Experiment gives unstrained ZrTe (P-6m2) a volume of 23.68 Å³/atom (diffraction). With DFT (LDA), we obtain for WC-type zirconium monotelluride (+1.5% uniaxial strain along [11-20]) a cell volume per atom of 23 Å³ per atom.

Experiment gives unstrained Y2C (R-3m) a volume of 22.71 Å³/atom (diffraction). With HSE12s, we obtain for yttrium hypocarbide electride (-1.6% biaxial strain in the (0001) plane) a cell volume per atom of 23 Å³ per atom.